| Formula | Space group | Case | Theory | Remark | net magnetization [μB/atom] | observed |
|---|---|---|---|---|---|---|
| CuCo2O4 | Fd-3m | - | LDA | - | 0.13 | - |
| tetrataenite (FeNi) | - | - | GGA-PBE | - | 1.62 | Fe0.5Ni0.5 (alloy, Fm-3m): saturation moment per atom 1.65 μB (magnetisation) |
| VPF | Cmmm | - | GGA-PBE | not the ground state | 0.37 | - |
| RuTiCa2O6 | #87 | in the unit cell of Sr2TiRuO6 | PBE+rVV10L | - | 0.20 | - |